Formula; Symmetry; Theory; Remark; Result; observed
Y4As2Se3; P-6m2; MACE-MPA-0+D3(BJ) (machine-learned potential); -; "Voigt–Reuss–Hill shear modulus 14.89 GPa; polycrystalline Young's modulus (Hill) 40.73 GPa; elastic modulus C11 78.83 GPa; elastic modulus C12 52.91 GPa; elastic modulus C13 26.30 GPa; elastic modulus C33 92.19 GPa"; -
Ta2CoNiSi2; R3m; PET-OMat-S (machine-learned potential); -; "Voigt–Reuss–Hill shear modulus 91.86 GPa; polycrystalline Young's modulus (Hill) 238.2 GPa; elastic modulus C11 315.8 GPa; elastic modulus C12 133.4 GPa; elastic modulus C13 136.3 GPa; elastic modulus C33 312.3 GPa"; -
rock-salt vanadium(IV) carbide; -; GFN1-xTB (tight binding); -; "Voigt–Reuss–Hill shear modulus 113.8 GPa; polycrystalline Young's modulus (Hill) 289.9 GPa; elastic modulus C11 401.3 GPa; elastic modulus C12 118.8 GPa; elastic modulus C44 98.50 GPa; Poisson's ratio (Voigt–Reuss–Hill average) 0.273"; shear modulus = 159 GPa, Young's modulus = 430 GPa (polycrystal, ultrasonic), Poisson's ratio = 0.22 (298 K)
Be2SnSiN4; Ama2; SevenNet-0+D3(BJ) (machine-learned potential); -; "Voigt–Reuss–Hill shear modulus 108.9 GPa; polycrystalline Young's modulus (Hill) 274.9 GPa; highest zone-center phonon frequency of the computed cell 787.4 cm⁻¹; ΔE relative to the I-4 configuration 61.77 meV atom⁻¹"; -
TaNbP2; Imm2; DFT (PBE); -; "Voigt–Reuss–Hill shear modulus 113.1 GPa; polycrystalline Young's modulus (Hill) 284.9 GPa; Poisson's ratio (Voigt–Reuss–Hill average) 0.259; polycrystalline longitudinal elastic wave velocity vl 6.306 km/s; polycrystalline shear wave velocity 3.596 km/s; ΘD (elastic) 472.8 K"; -
Cr4AlN3; P63/mmc; PET-OMat-S (machine-learned potential); -; "Voigt–Reuss–Hill shear modulus 81.96 GPa; polycrystalline Young's modulus (Hill) 216.2 GPa; elastic modulus C11 271.0 GPa; elastic modulus C12 133.4 GPa; elastic modulus C13 170.5 GPa; elastic modulus C33 321.6 GPa"; -
MnZn6; Cmmm; PET-OMat-S (machine-learned potential); -; "Voigt–Reuss–Hill shear modulus 40.47 GPa; polycrystalline Young's modulus (Hill) 102.7 GPa; highest zone-center phonon frequency of the computed cell 259.7 cm⁻¹; Poisson's ratio (Voigt–Reuss–Hill average) 0.269; polycrystalline longitudinal elastic wave velocity vl 4.303 km/s; polycrystalline shear wave velocity 2.418 km/s"; -
L12 VRh3; -; MACE-MPA-0 (machine-learned potential); -; "Voigt–Reuss–Hill shear modulus 147.1 GPa; polycrystalline Young's modulus (Hill) 371.4 GPa; elastic modulus C11 410.8 GPa; elastic modulus C12 185.7 GPa; elastic modulus C44 175.9 GPa; Poisson's ratio (Voigt–Reuss–Hill average) 0.263"; -
Mn2IrPd; P4/mmm; PET-OMat-S (machine-learned potential); not the ground state; "Voigt–Reuss–Hill shear modulus 61.97 GPa; polycrystalline Young's modulus (Hill) 161.7 GPa; elastic modulus C11 181.0 GPa; elastic modulus C12 116.0 GPa; elastic modulus C13 116.0 GPa; elastic modulus C33 183.1 GPa"; -
CSiO4; F-43m; MACE-MPA-0 (machine-learned potential); -; "Voigt–Reuss–Hill shear modulus 70.67 GPa; polycrystalline Young's modulus (Hill) 187.9 GPa; elastic modulus C11 237.3 GPa; elastic modulus C12 156.9 GPa; elastic modulus C44 103.1 GPa; Poisson's ratio (Voigt–Reuss–Hill average) 0.330"; -
FeNiC2O6; R-3; PET-OMat-S (machine-learned potential); not the ground state; "Voigt–Reuss–Hill shear modulus 55.34 GPa; polycrystalline Young's modulus (Hill) 142.9 GPa; elastic modulus C11 237.6 GPa; elastic modulus C12 86.51 GPa; elastic modulus C13 68.45 GPa; elastic modulus C33 142.7 GPa"; -
TlCuAl2O4; P-6m2; SevenNet-l3i5 (machine-learned potential); -; "Voigt–Reuss–Hill shear modulus 57.62 GPa; polycrystalline Young's modulus (Hill) 152.5 GPa; elastic modulus C11 259.3 GPa; elastic modulus C12 96.05 GPa; elastic modulus C13 38.29 GPa; elastic modulus C33 442.9 GPa"; -
LiNbSe3; C2/m; SevenNet-l3i5 (machine-learned potential); doubtful: it relaxed to a cell whose proportions differ from the given one's by over 8%; "Voigt–Reuss–Hill shear modulus 8.57 GPa; polycrystalline Young's modulus (Hill) 22.73 GPa; Poisson's ratio (Voigt–Reuss–Hill average) 0.326; polycrystalline longitudinal elastic wave velocity vl 2.661 km/s; polycrystalline shear wave velocity 1.351 km/s; ΘD (elastic) 156.7 K"; -
In2GaBi3; Imm2; DFT (PBEsol); -; "Voigt–Reuss–Hill shear modulus 15.60 GPa; polycrystalline Young's modulus (Hill) 41.11 GPa; Poisson's ratio (Voigt–Reuss–Hill average) 0.318; polycrystalline longitudinal elastic wave velocity vl 2.855 km/s; polycrystalline shear wave velocity 1.475 km/s; ΘD (elastic) 149.2 K"; -
Hg2B; P42/mnm; PET-MAD-S 1.6 (machine-learned potential); -; "Voigt–Reuss–Hill shear modulus 22.26 GPa; polycrystalline Young's modulus (Hill) 61.01 GPa"; -
ordered AlTe0.5Se0.25S0.25; P3m1; PET-MAD-S 1.6+D3(BJ) (machine-learned potential); -; "Voigt–Reuss–Hill shear modulus 18.04 GPa; polycrystalline Young's modulus (Hill) 44.60 GPa; elastic modulus C11 85.51 GPa; elastic modulus C12 22.05 GPa; elastic modulus C13 9.78 GPa; elastic modulus C33 31.94 GPa"; -